Formula  Space group  Case  Functional  Remark  Top optical phonon [cm-1]  expt.
rock salt cesium chloride  Fm-3m  -  DFT-LDA  without LO-TO splitting  121  CsCl (Pm-3m): highest zone-centre phonon 101 cm⁻¹ (film, far-infrared transmission)
ZrSnS4  P2/m  -2% uniaxial strain along [001]  DFT-LDA  without LO-TO splitting  342  -